WMo3S8 (space group Cm)
functional: DFT-PBE
hole effective mass (harmonic mean over directions): 0.655 m0

WRuO4 (space group Cmmm), (010) surface, 10.3 Å film
functional: DFT-PBEsol
E_vac − E_F: 5.27 eV

enargite-type copper(I) tetrathiophosphate, neutral S_Cu (site 2 of 2), supercell of 32 atoms
functional: DFT-PBE
calculated widest band gap in the vicinity of the Fermi level: 0.622 eV
calculated energy gap between occupied and unoccupied states: 0.042 eV

berndtite (stannic sulfide) (space group P-3m1, No. 164), 2D sheet, number of layers: 1
functional: DFT (LDA)
E_vac − E_CBM: 5.53 eV
observed: SnS2 (P-3m1): electron affinity = 4.2 eV

CuPt-ordered InAlP2 (space group R3m), (11-20) surface, 6.1 Å film
functional: DFT (LDA)
E_vac − E_CBM: 4.95 eV

BiTeCl (bismuth tellurium chloride) (space group P63mc, No. 186), 2D sheet, 3-layer-thick film
functional: HSE06@PBE
remark: doubtful: the step to a band edge, which was taken from another method's bands, may not hold here
calculated bandgap energy: 1.01 eV
observed: bulk BiTeCl (polar hexagonal layered, P63mc): band gap = 0.7 eV (optical spectroscopy)

AlAuLi2As2 (space group R3m, No. 160), (11-20) surface plane, 8.5 Å thin film
functional: RPBE
remark: doubtful: it includes the strain energy of another functional's geometry
surface energy per unit area: 0.22 J/m2

MgI2 (magnesium diiodide), 2D sheet
functional: DFT-PBEsol
E_vac − E_CBM: 2.74 eV

GaAlAs2 (space group Pmn21), (100) surface, 4.0 Å film
functional: DFT-PBEsol
ionisation energy: 5.45 eV

Mg2YbSb2 (space group P-3m1, No. 164)
functional: DFT-PBEsol
remark: 4f levels left out
calculated bandgap energy: 0.56 eV

InCu2LaO4 (space group C2/m, No. 12)
functional: SevenNet-l3i5 (machine-learned potential)
bulk modulus B: 103 GPa

SnSi2Ge3 (space group Imm2, No. 44), (010) surface plane, 12.0 Å film with H-terminated surfaces
functional: DFT-PBEsol
remark: doubtful: it includes the strain energy of another functional's geometry
excess energy per unit surface area vs. the bulk and free H2 molecules: 0.259 J/m2

Na3LiB4O8 (space group P1)
functional: SevenNet-l3i5 (machine-learned potential)
remark: doubtful: the cell and its end members may not have kept one structure
enthalpy of mixing ΔH_mix from the P21/c end members LiBO2 and NaBO2: 14.25 meV atom⁻¹

Sn2GeSeTe2 (space group P3m1, No. 156), In_Sn (6-fold site), 12.5% In doping
functional: DFT-PBE
calculated energy gap between occupied and unoccupied states: 0.000 eV

AlGaN2 (space group P3m1, No. 156), Cd_Al (site 1 of 2), 1 in every 8 substituted
functional: DFT-PBE
calculated widest band gap in the vicinity of the Fermi level: 2.098 eV
calculated energy gap between occupied and unoccupied states: 0.000 eV

Al6NbTa (space group C2/m, No. 12), Hg_Al (next to 8 Al, 3 Nb and 1 Ta), 1 in every 18 substituted
functional: PET-OMat-S (machine-learned potential)
ΔE_sub: 1.23 eV

HfZrC2 (space group R-3m), (11-20) surface, 9.8 Å film
functional: DFT-PBEsol
average nearest-neighbor distance: 2.220 Å
height difference between the highest and lowest nuclei in the film: 8.027 Å
shortest nearest-neighbor distance: 2.165 Å

SnSiO4 (space group C2, No. 5)
functional: MACE-MPA-0 (machine-learned potential)
G_Hill: 19.37 GPa
Hill-averaged Young's modulus: 48.97 GPa
Γ-point frequency of the computational cell's topmost phonon branch: 1106 1/cm

Rh2WTi (space group P4/mmm, No. 123), (110) surface plane, 9.8 Å thin film
functional: PET-OMAD-S (machine-learned potential)
surface energy per unit area: 2.55 J/m2

zincite (zinc monoxide), (10-10) surface plane, 11.2 Å thin film
functional: DFT-PBEsol
ionisation energy: 5.85 eV
observed: ionisation energy = 7.82 eV ((10-10) face)

Hf2CN (space group Pm, No. 6), vanadium substitutional on Hf (site 1 of 6), 16.7% V doping
functional: MS2
average DOS within approximately ±0.4 eV of the Fermi level: 0.305 states/eV per atom

LaIr2Si2 (space group I4/mmm)
functional: PET-OMat-S (machine-learned potential)
heat of formation: -1.05 eV atom⁻¹

PtIrMo6 (space group Pm-3, No. 200), neutral V_Mo, supercell of 32 atoms
functional: DFT-PBEsol
average outward movement of the atoms coordinating the defect site: -0.053 Å
max. displacement of host atoms: 0.162 Å

Au2Cu3 (space group C2/m), (001) surface, 11.1 Å film
functional: PW91
average DOS within approximately ±0.2 eV of the Fermi level: 0.291 states/eV per atom

W (wolfram) (space group Im-3m, No. 229), (110) surface plane, 9.0 Å thin film
functional: WC
average DOS within approximately ±0.2 eV of the Fermi level: 0.765 states/eV per atom

Sn3Si7 (space group R3m, No. 160)
functional: DFT-PBEsol
lattice parameter a: 4.077 Å
lattice parameter c: 50.03 Å

ZnSiN2 (zinc silicon nitride) (space group R3m, No. 160), (11-20) surface plane, 6.2 Å thin film
functional: HSE06@PBE
ionisation energy: 6.63 eV

Cd5STe4 (space group R3m, No. 160)
functional: PET-MAD-S 1.6 (machine-learned potential)
mean atomic volume: 33.1 A^3/atom

BaLi4N2 (space group I41/amd, No. 141)
functional: PBE+D4
electron band mass: 0.30 m0

Mo2WTa2 (space group Fmmm, No. 69), (010) surface plane, 6.8 Å thin film
functional: DFT (LDA)
calculated bandgap energy: 0.00 eV

Ni2Fe (space group Pmmm, No. 47)
functional: EAM (force field)
bulk modulus B: 271 GPa

zinc blende aluminium arsenide
functional: SCAN
mean atomic volume: 22.8 A^3/atom
observed: volume = 22.67 Å³/atom (diffraction)